Simulation summary

When InSn5 (F222) is calculated with PET-OMat-S (machine-learned potential), the mean atomic volume is 28 Å3/atom.
We ran optB88-vdW on WMoO5 (I4mm) (at 5 GPa) and found that its mean atomic volume is 17 Å3/atom.
When Fe3CoB4 (Pc) is calculated with GGA-PBEsol, the theoretical density is 7.219 g/cc, the mean NN distance is 1.951 Å, the length of lattice vector a is 4.108 Å, the unit-cell parameter b is 4.108 Å, the lattice constant c is 7.634 Å and the lattice angle β of the conventional cell is 105.6 degrees.
When InGa3Al2P6 (P-4m2) (-1% biaxial strain in the (110) plane) is calculated with PET-OMat-S (machine-learned potential), the mean atomic volume is 22 Å3/atom.
We ran LDA on Ge2BiSbTe5 (P1) (P1 order with 44% unlike pairs) (remark: doubtful: it includes the strain energy of another functional's geometry) and found that its formation enthalpy is -0.1 eV per atom.
When Nb3Mo3Al2 (R32) (-1% biaxial strain in the (0001) plane) is calculated with GGA-PBE, the mean atomic volume is 16 Å3/atom.
When wurtzite GaN (P63mc) is calculated with HSE06@PBE, the calculated min. direct gap is 2.919 eV. As measured, it has a band gap of 3.44 eV (hexagonal, 298 K).
When vaterite CaCO3 (Ama2 model) (at 10 GPa) is calculated with GGA-PBE, the lowest optical phonon frequency at Γ (imaginary shown as negative) is 99.04 cm⁻¹, the relative permittivity ε_r (electronic contribution, averaged over directions) is 2.956 and the polarization-averaged long-wavelength refractive index is 1.719. In the lab, CaCO3 (R-3c) at ambient pressure shows an electronic permittivity of 2.17 (along c, infrared reflectance). In the lab, CaCO3 (calcite) at ambient pressure shows a refractive index of 1.658 (at 589 nm, one index of a birefringent crystal).
When Ba3MgNb2O9 (P-3m1) (-3.6% uniaxial strain along [0001]) is calculated with r²SCAN, the length of lattice vector a is 5.829 Å, the lattice constant c is 6.840 Å, the theoretical density is 6.321 g/cc, the mean NN distance is 2.146 Å, the shortest Nb–X distance (X in the first shell) is 1.919 Å and the longest center-to-vertex distance in the Nb coordination polyhedron is 2.086 Å. In experiments on unstrained Ba3MgNb2O9 (hexagonal perovskite, P-3m1), a = 5.776, c = 7.089 Å (ceramic, 298 K) and the density is 6.211 g/cm³ (ceramic, X-ray density).
When Y2Sc2BN5 (R3m) is calculated with PET-OMat-S (machine-learned potential), the lowest optical phonon frequency at Γ (imaginary shown as negative) is -518.0 cm⁻¹.
We ran r²SCAN on In2GaAlO6 (Cm) and found that its average electron effective mass is 0.25 mₑ.
We ran GGA-PBEsol on K2CdSe2O6 (R-3m) (on the lattice of Rb2CdSe2O6) and found that its lowest optical phonon frequency at Γ (imaginary shown as negative) is -49.48 cm⁻¹, its relative permittivity ε_r (electronic contribution, averaged over directions) is 3.169, its polarization-averaged long-wavelength refractive index is 1.780 and its n_e − n_o is -0.214.
When L12 Ni3Pt is calculated with LDA, the magnetization M is 0.4 Bohr magnetons per atom. In the lab, it shows a saturation moment per atom of 0.415 μB (Cu3Au type, 0 K, ordered state).
We ran GGA-PBEsol on ZrTaWSi6 (P2) (+0.75% uniaxial strain along [010]) and found that its DOS near E_F (about ±0.2 eV) is 0.308 states/eV per atom, its strain-induced change in total energy is 1.108 meV atom⁻¹ and its uniaxial tensile stress (negative in compression) is 3.171 GPa.
We ran vdW-DF-cx on Mn4SeTe3 (P4mm) (on the lattice of Fe4SeTe3) and found that its DOS near E_F (about ±0.2 eV) is 0.817 states/eV per atom, its spin polarisation near the Fermi level is 66.57 % and its maximum local spin moment is 1.659 Bohr magnetons.
We ran PET-OMAD-S (machine-learned potential) on stannite Cu2CdSnSe4 (I-42m) (-2.4% biaxial strain in the (001) plane, other dimensions held) and found that its lowest optical phonon frequency at Γ (imaginary shown as negative) is 36.56 cm⁻¹.
We ran r²SCAN on Ba2Sn2Se3S (I4/mmm) (at 1 GPa) and found that its length of lattice vector a is 6.260 Å, its lattice constant c is 12.58 Å, its theoretical density is 5.261 g/cc, its mean NN distance is 3.107 Å and its mean distance d_avg of the 6 nearest atoms from the Ba site is 3.135 Å.
When BaSrRu2O6 (P4/mmm) is calculated with MACE-MPA-0 (machine-learned potential) (remark: without LO-TO splitting), the top zone-centre optical mode is 594 cm⁻¹.
We ran GLLB-SC on W2Mo2Se7Te (P3m1) and found that its m_h* (harmonic average over directions) is 1.459 mₑ.
We ran PBE+U on Rb3FeSi2O7 (C2/c) and found that its magnetization M is 0.0 Bohr magnetons per atom.
When Hf2ZrTiO8 (Pm) (-1.6% uniaxial strain along [010]) is calculated with PET-MAD-S 1.6 (machine-learned potential), the mean atomic volume is 11 Å3/atom.
We ran PET-MAD-S 1.6+D3(BJ) (machine-learned potential) on InGa2As3 (P3m1) (+1.6% biaxial strain in the (10-10) plane) (remark: without LO-TO splitting) and found that its top zone-centre optical mode is 249 cm⁻¹.
We ran PBE+D3(BJ) on InBiSe (P3m1) (-0.8% biaxial strain in the (0001) plane) and found that its mean atomic volume is 27 Å3/atom.
When KRbAu2 (Fm-3m) is calculated with HSEsol, the calculated band gap is 0.2 eV.
We ran GGA-PBEsol on WMoC2 (R-3m) and found that its mean atomic volume is 10 Å3/atom.
We ran r2SCAN+rVV10 on GeSb2S4 (R-3m) (-0.5% biaxial strain in the (0001) plane) and found that its mean atomic volume is 22 Å3/atom.
When AgCu5Sn2 (Pm) (+2% biaxial strain in the (100) plane) is calculated with MACE-MPA-0 (machine-learned potential), the mean atomic volume is 16 Å3/atom.
When Li2HgV3O8 (P-1) is calculated with r²SCAN, the calculated lowest unoccupied minus highest occupied band energy on the Brillouin-zone sampling grid (can exceed the band gap, 0 if smaller than 0.1 eV) is 0.31 eV.
We ran PBE+D3(BJ) on BiP2 (P2_1/m) and found that its theoretical density is 6.990 g/cc, its mean NN distance is 2.370 Å, its length of lattice vector a is 4.230 Å, its unit-cell parameter b is 4.385 Å, its lattice constant c is 7.151 Å and its lattice angle β of the conventional cell is 103.9 degrees.
We ran GGA-PBEsol on HfSnO4 (R-3m) (at 5 GPa) and found that its length of lattice vector a is 3.498 Å, its lattice constant c is 17.95 Å, its theoretical density is 9.463 g/cc, its mean NN distance is 2.159 Å, its shortest Sn–X distance (X in the first shell) is 2.162 Å and its longest center-to-vertex distance in the Sn coordination polyhedron is 2.240 Å.
We ran PBE0@PBE on Ga4Al4P7As (P3m1) (-0.5% uniaxial strain along [0001]) and found that its calculated band gap is 2.6 eV.
When Fe2GaO4 (Imma) is calculated with PBE+U, the formation enthalpy is -1.8 eV per atom.